MACE-MPA-0 (machine-learned potential) run on Na2ThSb2 in P-3m1 finished: bulk elastic modulus = 41 GPa
DFT (PBEsol) run on L10 FePt in P4/mmm finished: bulk elastic modulus = 233 GPa [lab value: FePt (L1_0 tetragonal, P4/mmm): bulk modulus 231 GPa (300 K, high-pressure synchrotron powder XRD)]
r2SCAN meta-GGA run on CuGaSiTe4 in I-4, fixed CuInSiTe4 cell finished: bulk elastic modulus = 25 GPa
PET-OMat-S (machine-learned potential) run on In4SnC2Se in P-6m2 finished: bulk elastic modulus = 70 GPa
SevenNet-l3i5 (machine-learned potential) run on Cd7HgS7Se in R3m finished: bulk elastic modulus = 52 GPa
r2SCAN meta-GGA run on RhNiP in P4/nmm finished: bulk elastic modulus = 238 GPa
DFT (PBEsol) run on V3Si5Ge in C2 finished: bulk elastic modulus = 181 GPa
r2SCAN meta-GGA run on Cu2NiSn3 in Cmmm finished: bulk elastic modulus = 97 GPa
PET-OMat-S (machine-learned potential) run on Hf3Ti3CoSb2 in P-62m finished: bulk elastic modulus = 117 GPa
r²SCAN+D3(BJ) run on HfTiS2Se2 in P2/m, fixed HfZrS2Se2 cell finished: bulk elastic modulus = 25 GPa
MACE-MPA-0 (machine-learned potential) run on CdMg7S6Se2 in P3m1 finished: bulk elastic modulus = 52 GPa
DFT (PBEsol) run on Cr4Mg in I4/m finished: bulk elastic modulus = 189 GPa
r2SCAN meta-GGA run on TiCuSi in P63/mmc finished: bulk elastic modulus = 158 GPa
SevenNet-0 (machine-learned potential) run on BeCu2PbTe4 in P1 finished: bulk elastic modulus = 43 GPa
DFT (PBEsol) run on ZrCu6Al in P4/mmm finished: bulk elastic modulus = 145 GPa
DFT (PBEsol) run on Re5Al in Cmmm finished: bulk elastic modulus = 320 GPa
SOGGA run on AgSbTe2 (silver antimony telluride) in Amm2 finished: bulk elastic modulus = 66 GPa [lab value: AgSbTe2 (rocksalt (B1), disordered Ag/Sb, Fm-3m): bulk modulus 45 GPa (powder, 300 K, high-pressure X-ray diffraction)]
GFN1-xTB (tight binding) run on GaAl4BAs6 in P3m1 finished: bulk elastic modulus = 75 GPa
MACE-MPA-0 (machine-learned potential) run on La2NiCuSi4 in Amm2 finished: bulk elastic modulus = 91 GPa
MACE-MPA-0 (machine-learned potential) run on Ga7Sb3As4 in R3m finished: bulk elastic modulus = 52 GPa
DFT (PBEsol) run on ThSi2-type barium digermanide finished: bulk elastic modulus = 46 GPa
r2SCAN meta-GGA run on SrCu2SnSb2 in P-3m1 finished: bulk elastic modulus = 56 GPa
HSE06 hybrid DFT run on Ti6CuP2 in P-62m finished: bulk elastic modulus = 162 GPa
PET-OMat-S (machine-learned potential) run on ScAlSi2 in P-3m1, on the lattice of YAlSi2 finished: bulk elastic modulus = 57 GPa
r2SCAN meta-GGA run on Cu2CoAl4 in P4/mmm finished: bulk elastic modulus = 134 GPa
r2SCAN meta-GGA run on ZrAu3 in Pmmn finished: bulk elastic modulus = 158 GPa
DFT (PBEsol) run on Zr4HfMoN6 in C2/m finished: bulk elastic modulus = 171 GPa
PET-OMat-S (machine-learned potential) run on Ge13C in I-4m2 finished: bulk elastic modulus = 62 GPa
PET-MAD-S 1.6 (machine-learned potential) run on In3AlP3As in Pmm2, on the lattice of Ga3AlP3As finished: bulk elastic modulus = 144 GPa
DFT (PBEsol) run on Mg2Sc2Cu in I4/mmm finished: bulk elastic modulus = 57 GPa
EAM (force field) run on TaNi2 in Fd-3m finished: bulk elastic modulus = 172 GPa
r2SCAN meta-GGA run on K3TeO3F3 in R3 finished: bulk elastic modulus = 38 GPa